Computed values

crystal & symmetry & case & functional & remark & result & measured \\
\hline
Ti3Pd4NiSi8 & Pm & - & PET-OMat-S (machine-learned potential) & without LO-TO splitting & highest-frequency Γ mode without LO–TO splitting 455 1/cm & - \\
CaCu5-type Ni5Th & - & (0001)-plane biaxial strain: +1.5% & LDA & - & calculated VBM–CBM gap 0.00 eV & unstrained Ni5Th (Haucke compound, P6/mmm): band gap 0 eV (a metal, no gap) \\
Hf4PtS8TeSe & - & sheet & HSE06@PBE & doubtful: the k-points may have missed a band edge, or a crossing of bands & electron affinity 4.72 eV & - \\
GaSc6N7 & Immm, orthorhombic & (100)-plane biaxial strain: +1% & PBEsol & - & unit-cell parameter a 3.128 angstrom; lattice parameter b 4.511 angstrom; unit-cell edge length c 22.11 angstrom; density 4.658 g cm⁻³; mean NN distance 2.212 angstrom; minimum first-shell distance around N 2.177 angstrom & - \\
Al2PBi & R-3m, rhombohedral & (0001)-plane biaxial strain: +2.4% & r2SCAN+SOC & - & calculated VBM–CBM gap 0.00 eV & - \\
lutetium fluoride (LuF3) & P-3c1, trigonal & under uniaxial strain of +2.4% in the [0001] direction & MACE-MPA-0 (machine-learned potential) & - & mean atomic volume 11.1 Å³/atom & - \\
InMo3Te3 & P63/m, hexagonal & under uniaxial strain of +2% in the [11-20] direction & PBE & - & unit-cell edge length c 4.600 angstrom; density 6.971 g cm⁻³; mean NN distance 2.865 angstrom; minimum first-shell distance around Mo 2.653 angstrom; longest Mo bond length in the first coordination shell 2.889 angstrom; strain averaged over the two transverse directions -0.464 % & unstrained InMo3Te3 (P63/m): c = 4.581 Å \\
Mo6C5 & C2/m & - & PBEsol & - & density of states within about 0.4 eV of the Fermi energy 0.499 states/eV per atom & - \\
B2 MgLi & Pm-3m, cubic & external pressure of 6 GPa & r2SCAN & without LO-TO splitting & highest-frequency Γ mode without LO–TO splitting 398 1/cm & - \\
NbZrN2 & P4/mmm, tetragonal & - & WC & - & formation energy from the elements -1.55 eV per atom & - \\
SnMgAs2 & R3m, rhombohedral & +3% [0001] uniaxial strain, lateral dimensions fixed & PBEsol & - & calculated VBM–CBM gap 0.00 eV & - \\
4H-germanium & P63/mmc, hexagonal & (10-10)-plane biaxial strain: +3% & PET-MAD-S 1.6 (machine-learned potential) & - & lowest zone-center optical phonon frequency (negative if imaginary) 49.88 1/cm & - \\
hcp gold & - & (11-20)-plane biaxial strain: +1.6% & EAM (force field) & - & lowest zone-center optical phonon frequency (negative if imaginary) 37.20 1/cm & - \\
GaSbSe3 & - & freestanding sheet, biaxial strain ε∥ = +2% & PBE & - & elastic strain energy 7.241 meV per atom; average in-plane stress (tensile positive) 2.581 N/m & - \\
HfZr2NbSi4 & Pmm2 & - & PBE & doubtful: it includes the strain energy of another functional's geometry & formation energy from the elements -0.47 eV per atom & - \\
A-lanthanum oxide & - & under uniaxial strain of -1% in the [1-100] direction & PBE & - & mean atomic volume 16.6 Å³/atom & unstrained La2O3 (Ia-3): volume 18.62 Å³/atom (diffraction) \\
PbSeO3 & - & sheet & r2SCAN+SOC & - & electron effective mass m* 1.98 m₀ & - \\
L12 Ni3Pt & Pm-3m & - & PBEsol & - & density of states within about 0.2 eV of the Fermi energy 1.649 states/eV per atom; spin polarization near EF -70.83 %; largest atomic spin magnetic moment 0.754 μ_B & - \\
Al4NPAs2 & R3m, rhombohedral & external pressure of 6 GPa & B3LYP & - & calculated VBM–CBM gap 0.99 eV & - \\
6H-silicon carbide & - & (0001)-plane biaxial strain: -1% & GFN1-xTB (tight binding) & - & mean atomic volume 11.1 Å³/atom & unstrained SiC (6-layer polytype, P63mc): volume 10.36 Å³/atom (diffraction) \\
MoCrMg2O8 & Amm2, orthorhombic & under uniaxial strain of -0.75% in the [100] direction & LDA+U & - & calculated VBM–CBM gap 2.79 eV & - \\
SnZr2Pb3O9 & P4mm, tetragonal & - & PBEsol & - & mean NN distance 2.138 angstrom; unit-cell parameter a 4.119 angstrom; average Zr-site bond length (6 nearest neighbors) 2.088 angstrom & - \\
In2TeS & Fdd2, orthorhombic & - & PBEsol & - & electron effective mass m* 0.48 m₀ & - \\
B1 yttrium nitride & - & +1.6% [110] uniaxial strain, lateral dimensions fixed & GW (G₀W₀@PBE) & - & calculated VBM–CBM gap 0.51 eV & unstrained YN (Fm-3m): band gap 1.5 eV \\
rock-salt LuBi & Fm-3m & - & r2SCAN & - & density of states within about 0.2 eV of the Fermi energy 0.112 states/eV per atom & - \\
MoW3O12 & I4mm, tetragonal & under uniaxial strain of +1% in the [110] direction & LDA & - & mean atomic volume 13.7 Å³/atom & - \\
cubic perovskite lead hafnate & - & input space group Pmmm, No. 47 & MACE-MPA-0 (machine-learned potential) & - & total energy with respect to the Pm-3m structure 0.00 meV per atom & - \\
lanthanum disilicate (La2Si2O7) & Cmc21, orthorhombic & - & SevenNet-l3i5 (machine-learned potential) & - & lowest zone-center optical phonon frequency (negative if imaginary) -130.9 1/cm & - \\
SnSi7 & P-43m, cubic & - & GLLB-SC & - & calculated direct gap Eg,dir 0.470 eV & - \\
Ca2CuFeO4 & P4/mmm & +2.4% biaxial strain in the (001) plane & RPBE & - & calculated VBM–CBM gap 0.00 eV & - \\
K2Hg3Si2S8 & C2 & on the lattice of K2Hg3Ge2S8 & PBE0@PBE & - & calculated direct gap Eg,dir 3.966 eV & - \\
ZrNbGe2O8 & P-4m2, tetragonal & external pressure of 4.5 GPa & PBEsol & - & ΔV/V -2.673 % & - \\